CoNi3 (I4/mmm, No. 139) by r²SCAN-L → net moment 0.93 μB/atom; vs expt.: CoNi3 (alloy, Fm-3m): saturation moment per atom = 0.9625 μB (magnetic induction)
EuIn2 (Imma) by MACE-MPA-0 (machine-learned potential) → bulk modulus 37 GPa
Ti3V3Ir2 (R32, No. 155) by PBEsol+SOC (remark: doubtful: it includes the strain energy of another functional's geometry) → energy of formation -0.55 eV/atom
AgAlSiTe4 (I-4), +1.6% uniaxial strain along [001] by PET-OMAD-S (machine-learned potential) → volume 29.7 Å³/atom